Calculated properties

According to phonons alone in r2SCAN, at 300 K, tetragonal Nb₂RhB₂ (space group P4/mnc, no. 128) (spin-orbit: if heavy) has a resistivity due to electron-phonon scattering at 300 K of 118.63 uOhm cm and a r2SCAN electron mean free path at 300 K, including any spin-orbit correction of 1.5 nm.
At the the Boltzmann equation for a metal (on r2SCAN's electron-phonon coupling, with PBEsol's spin-orbit correction) level, rhombohedral OsWRe₂O₁₂ (space group R3̄m, no. 166) (spin-orbit: if heavy) shows a resistivity due to electron-phonon scattering at 300 K of 16.29 uOhm cm, a ρ_ph(300 K) along the best-conducting direction (r2SCAN, SOC-corrected where applicable) of 11.53 uOhm cm, a resistivity anisotropy ρ_max/ρ_min (r2SCAN, with any spin-orbit correction) of 8.19, a r2SCAN electron mean free path at 300 K, including any spin-orbit correction of 17.4 nm, an electron transport relaxation time τ_tr at 300 K (Drude model, r2SCAN, incl. any SOC correction) of 28.0 fs and a r2SCAN resistivity of a square wire of width 8 nm at 300 K, including any spin-orbit correction of 28.4 uOhm cm.
At the phonons alone in r2SCAN, at 300 K level, hexagonal YCuSi (space group P6₃/mmc, no. 194) (spin-orbit: if heavy) shows a resistivity due to electron-phonon scattering at 300 K of 46.16 uOhm cm and a r2SCAN electron mean free path at 300 K, including any spin-orbit correction of 8.4 nm.
According to the Boltzmann equation for a metal (on r2SCAN's electron-phonon coupling, with PBEsol's spin-orbit correction), orthorhombic Sc₃HfN₄ (space group Cmmm, no. 65) (spin-orbit: if heavy) has a resistivity due to electron-phonon scattering at 300 K of 10.20 uOhm cm, a ρ_ph(300 K) along the best-conducting direction (r2SCAN, SOC-corrected where applicable) of 10.11 uOhm cm, a resistivity anisotropy ρ_max/ρ_min (r2SCAN, with any spin-orbit correction) of 1.02, a r2SCAN electron mean free path at 300 K, including any spin-orbit correction of 17.1 nm, an electron transport relaxation time τ_tr at 300 K (Drude model, r2SCAN, incl. any SOC correction) of 18.0 fs and a r2SCAN resistivity of a square wire of width 8 nm at 300 K, including any spin-orbit correction of 25.1 uOhm cm.
According to phonons alone in r2SCAN, at 300 K, rhombohedral Ru₄ZnSi₃ (space group R3̄m, no. 166) (spin-orbit: if heavy) has a resistivity due to electron-phonon scattering at 300 K of 11.10 uOhm cm and a r2SCAN electron mean free path at 300 K, including any spin-orbit correction of 12.6 nm.
According to phonons alone in r2SCAN, at 300 K, trigonal Ti₄B₂N₃ (space group P3̄m1, no. 164) (spin-orbit: if heavy) has a resistivity due to electron-phonon scattering at 300 K of 27.83 uOhm cm and a r2SCAN electron mean free path at 300 K, including any spin-orbit correction of 3.6 nm.
At the the Boltzmann equation for a metal (on r2SCAN's electron-phonon coupling, with PBEsol's spin-orbit correction) level, TaP (space group P-6m2) (spin-orbit: if heavy) shows a resistivity due to electron-phonon scattering at 300 K of 29.28 uOhm cm, a ρ_ph(300 K) along the best-conducting direction (r2SCAN, SOC-corrected where applicable) of 17.91 uOhm cm, a resistivity anisotropy ρ_max/ρ_min (r2SCAN, with any spin-orbit correction) of 2.40, a r2SCAN electron mean free path at 300 K, including any spin-orbit correction of 24.7 nm and an electron transport relaxation time τ_tr at 300 K (Drude model, r2SCAN, incl. any SOC correction) of 57.1 fs. Measurements on TaP (I41md) find a resistivity of 77.98 μΩ cm (single crystal, in the basal plane, 300 K, dc transport in a PPMS).
According to the Boltzmann equation for a metal (on r2SCAN's electron-phonon coupling, with PBEsol's spin-orbit correction), RhIr3O8 (space group Cmmm) (spin-orbit: if heavy) has a resistivity due to electron-phonon scattering at 300 K of 21.22 uOhm cm, a ρ_ph(300 K) along the best-conducting direction (r2SCAN, SOC-corrected where applicable) of 17.35 uOhm cm, a resistivity anisotropy ρ_max/ρ_min (r2SCAN, with any spin-orbit correction) of 1.39, a r2SCAN electron mean free path at 300 K, including any spin-orbit correction of 9.8 nm, an electron transport relaxation time τ_tr at 300 K (Drude model, r2SCAN, incl. any SOC correction) of 33.7 fs and a r2SCAN resistivity of a square wire of width 8 nm at 300 K, including any spin-orbit correction of 35.4 uOhm cm.
According to the Boltzmann equation for a metal (on r2SCAN's electron-phonon coupling, with PBEsol's spin-orbit correction), hexagonal Zr₂AsTe (space group P6₃/mmc, no. 194) (spin-orbit: if heavy) has a resistivity due to electron-phonon scattering at 300 K of 41.42 uOhm cm, a ρ_ph(300 K) along the best-conducting direction (r2SCAN, SOC-corrected where applicable) of 33.63 uOhm cm, a resistivity anisotropy ρ_max/ρ_min (r2SCAN, with any spin-orbit correction) of 2.29, a r2SCAN electron mean free path at 300 K, including any spin-orbit correction of 4.7 nm, an electron transport relaxation time τ_tr at 300 K (Drude model, r2SCAN, incl. any SOC correction) of 8.1 fs and a r2SCAN resistivity of a square wire of width 8 nm at 300 K, including any spin-orbit correction of 49.6 uOhm cm.
At the the Boltzmann equation for a metal (on r2SCAN's electron-phonon coupling, with PBEsol's spin-orbit correction) level, MoReAl2Si2 (space group P4mm) (spin-orbit: if heavy) shows a resistivity due to electron-phonon scattering at 300 K of 92.71 uOhm cm, a ρ_ph(300 K) along the best-conducting direction (r2SCAN, SOC-corrected where applicable) of 66.54 uOhm cm, a resistivity anisotropy ρ_max/ρ_min (r2SCAN, with any spin-orbit correction) of 6.52, a r2SCAN electron mean free path at 300 K, including any spin-orbit correction of 4.6 nm, an electron transport relaxation time τ_tr at 300 K (Drude model, r2SCAN, incl. any SOC correction) of 9.6 fs and a r2SCAN resistivity of a square wire of width 8 nm at 300 K, including any spin-orbit correction of 98.4 uOhm cm.
At the phonons alone in PBEsol, with the spins held in order, at 300 K level, tetragonal FeNiPd₂ (space group P4/mmm, no. 123) shows a resistivity due to electron-phonon scattering at 300 K of 2.97 uOhm cm and an electron MFP for e-ph scattering ℓ_e-ph(300 K) of 56.4 nm.
According to phonons alone in r2SCAN, at 300 K, orthorhombic Ru₂Si (space group Pnma, no. 62) (spin-orbit: if heavy) has a resistivity due to electron-phonon scattering at 300 K of 39.04 uOhm cm and a r2SCAN electron mean free path at 300 K, including any spin-orbit correction of 3.6 nm.
According to phonons alone in PBEsol, with the spins held in order, at 300 K, cubic Mn₅Ni₂Bi₄ (space group F4̄3m, no. 216) (remark: relaxed again to a volume 8% smaller than its try's) has a resistivity due to electron-phonon scattering at 300 K of 111.32 uOhm cm and an electron MFP for e-ph scattering ℓ_e-ph(300 K) of 4.1 nm.
At the phonons alone in r2SCAN, at 300 K level, hexagonal MoP (spin-orbit: if heavy) shows a resistivity due to electron-phonon scattering at 300 K of 11.12 uOhm cm and a r2SCAN electron mean free path at 300 K, including any spin-orbit correction of 10.7 nm.
At the the Boltzmann equation for a metal (on r2SCAN's electron-phonon coupling, with PBEsol's spin-orbit correction) level, rhombohedral ScHf₂ZrC₃N (space group R3m, no. 160) (spin-orbit: if heavy) shows a resistivity due to electron-phonon scattering at 300 K of 25.53 uOhm cm, a ρ_ph(300 K) along the best-conducting direction (r2SCAN, SOC-corrected where applicable) of 23.58 uOhm cm, a resistivity anisotropy ρ_max/ρ_min (r2SCAN, with any spin-orbit correction) of 1.30, a r2SCAN electron mean free path at 300 K, including any spin-orbit correction of 14.1 nm, an electron transport relaxation time τ_tr at 300 K (Drude model, r2SCAN, incl. any SOC correction) of 21.3 fs and a r2SCAN resistivity of a square wire of width 8 nm at 300 K, including any spin-orbit correction of 62.1 uOhm cm.
At the the Boltzmann equation for a metal (on r2SCAN's electron-phonon coupling, with PBEsol's spin-orbit correction) level, orthorhombic TiWSi₄ (space group F222, no. 22) (spin-orbit: if heavy) shows a resistivity due to electron-phonon scattering at 300 K of 26.83 uOhm cm, a ρ_ph(300 K) along the best-conducting direction (r2SCAN, SOC-corrected where applicable) of 22.91 uOhm cm, a resistivity anisotropy ρ_max/ρ_min (r2SCAN, with any spin-orbit correction) of 1.38, a r2SCAN electron mean free path at 300 K, including any spin-orbit correction of 9.9 nm, an electron transport relaxation time τ_tr at 300 K (Drude model, r2SCAN, incl. any SOC correction) of 16.8 fs and a r2SCAN resistivity of a square wire of width 8 nm at 300 K, including any spin-orbit correction of 41.7 uOhm cm.
According to phonons alone in r2SCAN, at 300 K, tetragonal MgScZr₂N₄ (space group P4/mmm, no. 123) (spin-orbit: if heavy) has a resistivity due to electron-phonon scattering at 300 K of 15.63 uOhm cm and a r2SCAN electron mean free path at 300 K, including any spin-orbit correction of 12.8 nm.
According to phonons alone in PBEsol, with the spins held in order, at 300 K, tetragonal Mn₃Si (space group I4/mmm, no. 139) has a resistivity due to electron-phonon scattering at 300 K of 29.04 uOhm cm and an electron MFP for e-ph scattering ℓ_e-ph(300 K) of 5.8 nm. In experiments on Mn3Si (Fm-3m), the resistivity is 160 μΩ cm (293 K).
According to phonons alone in r2SCAN, at 300 K, hexagonal YCu₂Zn (space group P6₃/mmc, no. 194) (spin-orbit: if heavy) has a resistivity due to electron-phonon scattering at 300 K of 23.94 uOhm cm and a r2SCAN electron mean free path at 300 K, including any spin-orbit correction of 4.6 nm.
According to phonons alone in r2SCAN, at 300 K, orthorhombic ScSi (space group Pnma, no. 62) (spin-orbit: if heavy) has a resistivity due to electron-phonon scattering at 300 K of 18.74 uOhm cm and a r2SCAN electron mean free path at 300 K, including any spin-orbit correction of 9.6 nm. Experimentally, ScSi (Cmcm) has a resistivity of 30 μΩ cm (293 K).
At the phonons alone in r2SCAN, at 300 K level, tetragonal ScGa₂Al (space group P4/mmm, no. 123) (spin-orbit: if heavy) shows a resistivity due to electron-phonon scattering at 300 K of 10.54 uOhm cm and a r2SCAN electron mean free path at 300 K, including any spin-orbit correction of 11.7 nm.
At the phonons alone in r2SCAN, at 300 K level, tetragonal YRhAl₅ (space group P4/mmm, no. 123) (spin-orbit: if heavy) shows a resistivity due to electron-phonon scattering at 300 K of 11.31 uOhm cm and a r2SCAN electron mean free path at 300 K, including any spin-orbit correction of 15.7 nm.
According to the Boltzmann equation for a metal (on r2SCAN's electron-phonon coupling, with PBEsol's spin-orbit correction), Ti5Sn3O (space group P63/mcm) (spin-orbit: if heavy) has a resistivity due to electron-phonon scattering at 300 K of 81.54 uOhm cm, a ρ_ph(300 K) along the best-conducting direction (r2SCAN, SOC-corrected where applicable) of 39.77 uOhm cm, a resistivity anisotropy ρ_max/ρ_min (r2SCAN, with any spin-orbit correction) of 4.32, an electronic mean free path ℓ at T = 300 K of 3.0 nm, an electron transport relaxation time τ_tr at 300 K (Drude model, r2SCAN, incl. any SOC correction) of 11.0 fs and a r2SCAN resistivity of a square wire of width 8 nm at 300 K, including any spin-orbit correction of 45.5 uOhm cm.
At the phonons alone in r2SCAN, at 300 K level, Sc5As4Se (space group I4/m) (spin-orbit: if heavy) shows a resistivity due to electron-phonon scattering at 300 K of 16.78 uOhm cm and a r2SCAN electron mean free path at 300 K, including any spin-orbit correction of 16.5 nm.
According to phonons alone in r2SCAN, at 300 K, In2PS (space group P-6m2) (spin-orbit: if heavy) has a resistivity due to electron-phonon scattering at 300 K of 32.57 uOhm cm and a r2SCAN electron mean free path at 300 K, including any spin-orbit correction of 7.6 nm.
According to phonons alone in PBEsol, with the spins held in order, at 300 K, L10 NiPd (space group P4/mmm) has a resistivity due to electron-phonon scattering at 300 K of 2.86 uOhm cm and an electron MFP for e-ph scattering ℓ_e-ph(300 K) of 49.9 nm.
At the phonons alone in PBEsol, with the spins held in order, at 300 K level, tetragonal HfMnFe₂Co₄ (space group P4/mmm, no. 123) shows a resistivity due to electron-phonon scattering at 300 K of 10.77 uOhm cm and an electron MFP for e-ph scattering ℓ_e-ph(300 K) of 18.5 nm.
According to the Boltzmann equation for a metal (on r2SCAN's electron-phonon coupling, with PBEsol's spin-orbit correction), cubic ordered Hf₀.₂₅Zr₀.₇₅N (space group Pm3̄m, no. 221) (spin-orbit: if heavy) has a resistivity due to electron-phonon scattering at 300 K of 14.91 uOhm cm, a ρ_ph(300 K) along the best-conducting direction (r2SCAN, SOC-corrected where applicable) of 14.91 uOhm cm, a resistivity anisotropy ρ_max/ρ_min (r2SCAN, with any spin-orbit correction) of 1.00, a r2SCAN electron mean free path at 300 K, including any spin-orbit correction of 4.7 nm, an electron transport relaxation time τ_tr at 300 K (Drude model, r2SCAN, incl. any SOC correction) of 4.2 fs and a r2SCAN resistivity of a square wire of width 8 nm at 300 K, including any spin-orbit correction of 21.3 uOhm cm.
According to phonons alone in r2SCAN, at 300 K, trigonal LiSc₇B₈O₄ (space group P3̄m1, no. 164) (spin-orbit: if heavy) has a resistivity due to electron-phonon scattering at 300 K of 47.29 uOhm cm and a r2SCAN electron mean free path at 300 K, including any spin-orbit correction of 5.8 nm.
At the phonons alone in r2SCAN, at 300 K level, orthorhombic Ti₅VBe₂B₁₀ (space group Amm2, no. 38) (spin-orbit: if heavy) shows a resistivity due to electron-phonon scattering at 300 K of 10.99 uOhm cm and a r2SCAN electron mean free path at 300 K, including any spin-orbit correction of 19.5 nm.
According to phonons alone in PBEsol, with the spins held in order, at 300 K, tetragonal TiNbMn₂Co₄ (space group P4/mmm, no. 123) has a resistivity due to electron-phonon scattering at 300 K of 17.24 uOhm cm and an electron MFP for e-ph scattering ℓ_e-ph(300 K) of 14.2 nm.
At the phonons alone in r2SCAN, at 300 K level, Ti₃GaC₂ MAX phase (spin-orbit: if heavy) shows a resistivity due to electron-phonon scattering at 300 K of 19.10 uOhm cm and a r2SCAN electron mean free path at 300 K, including any spin-orbit correction of 10.3 nm.